BaCuTeF (space group P4/nmm) / SCAN / volume: 22.7 Å³ per atom
rhombohedral Be<sub>2</sub>O<sub>4</sub>Si (space group R-3) / vdW-DF3-opt2 / formation energy: -2.96 eV per atom; vs expt.: formation enthalpy = -2117 kJ/mol (298 K, NIST-JANAF thermochemical tables)